DFT results

Formula & Symmetry & Case & Method & Remark & Result & measured \\
\hline
hexagonal CaNaAt$_{3}$ & P6$_{3}$/mmc & under 3 GPa pressure & HSE06 hybrid DFT & - & theoretical minimum direct band gap 2.297 eV & - \\
wurtzite GaP & - & - & GW (G₀W₀@HSE06) & - & theoretical bandgap energy 2.48 eV & GaP (P63mc): band gap = 2.19 eV (nanostructure, film, 10 K, photoluminescence excitation) \\
tetragonal Tl$_{2}$MgSiSe$_{4}$ & I-42m & - & SCAN+rVV10 & - & mean atomic volume 26.3 Å³/atom & - \\
tetragonal RbNaLi$_{2}$S$_{2}$ (rubidium sodium lithium sulfide) & P4mm & - & TASK & - & theoretical minimum direct band gap 5.108 eV & - \\
monoclinic CdHg$_{2}$S$_{3}$ (cadmium mercury sulfide) & Cc & - & PET-OMat-S (machine-learned potential) & - & min. optical phonon freq. at Γ (imag. as negative) 26.27 cm-1 & - \\
cubic intermetallic LiAgIn$_{2}$ & Fm-3m & - & vdW-DF & without LO-TO splitting & top zone-centre optical mode 180 cm-1 & - \\
trigonal Mg$_{2}$SeBr$_{2}$ & P-3m1 & - & TM & - & effective mass of electrons 0.42 m_0 & - \\
CuGeNS & P63mc & - & DFT-LDA & - & mean atomic volume 18.7 Å³/atom & - \\
3R delafossite CuYO$_{2}$ & - & - & r2SCAN+D3(BJ)-ATM & - & formation energy -2.61 eV per atom & - \\
hexagonal intermetallic Ti$_{3}$Co$_{2}$Cu$_{3}$ & P-62m & - & PET-OMat-S (machine-learned potential) & - & mean atomic volume 13.5 Å³/atom & - \\
SrCa2Ag & P4mm & - & DFT (PBEsol) & - & min. optical phonon freq. at Γ (imag. as negative) 71.73 cm-1; basal-plane resistivity due to electron-phonon scattering at 300 K 19.09 μΩ-cm; c-axis ρ$_{e}$-ph at 300 K 17.80 μΩ-cm; λ$_{e}$-ph 0.195; mean free path l$_{e}$ of conduction electrons at 300 K 12.55 nm & - \\
BaSr2CaSe4 & Cmmm & -1.5% biaxial strain in the (010) plane & HSE06 hybrid DFT & - & theoretical minimum direct band gap 2.858 eV & - \\
monoclinic ordered W$_{0.625}$Mo$_{0.375}$ & Pm & - & PBEsol+SOC & doubtful: it includes the strain energy of another functional's geometry & formation energy 0.11 eV per atom & - \\
monoclinic GaLiSTe & Cc & - & DFT (PBEsol) & doubtful & harmonic average of the effective mass of holes over crystal directions 0.478 m_0 & - \\
monoclinic WInO$_{4}$ (tungsten indium oxide) & P2$_{1}$/c & [100] axis strained uniaxially by -1.2% & HSE06 hybrid DFT & - & mean atomic volume 11.9 Å³/atom & - \\
Sc3CoAl3Ge2 & P-62m & - & r2SCAN meta-GGA & - & min. optical phonon freq. at Γ (imag. as negative) 173.2 cm-1 & - \\